Computed values

Calculations on In2Si2O7 [C2/m] (+1% biaxial strain in the (001) plane) with PBEsol yield a volume of 12.2 Å³/atom. As measured, unstrained In2Si2O7 (C2/m) has a volume of 11.89 Å³/atom (300 K, diffraction).
Calculations on InGaPAs [P3m1] (+2% biaxial strain in the (0001) plane) with GFN1-xTB (tight binding) yield a volume of 25.3 Å³/atom.
With CHGNet 0.3.0 (machine-learned potential), we obtain for gamma′-Fe₃NiN a volume of 10.6 Å³/atom.
Calculations on tetragonal rutile tin dioxide with LDA yield a volume of 12.2 Å³/atom. Experimentally, it has a volume of 11.92 Å³/atom (diffraction).
Calculations on Mg₂Ni [#225] with PBE yield a volume of 19.3 Å³/atom. As measured, Mg2Ni (P6222) has a volume of 17.17 Å³/atom (diffraction).
With GFN1-xTB (tight binding), we obtain for NiSi (nickel monosilicide) [#194] (wurtzite input cell) a volume of 16.5 Å³/atom. When NiSi (Pnma) is measured, the volume is 12.09 Å³/atom (diffraction).
Calculations on HfWC [#156] with PBEsol yield a volume of 13.8 Å³/atom.
Calculations on MnFeCo3Ni3 [P4mm] (+4.5% uniaxial strain along [001]) with CHGNet 0.3.0 (machine-learned potential) yield a volume of 11.1 Å³/atom.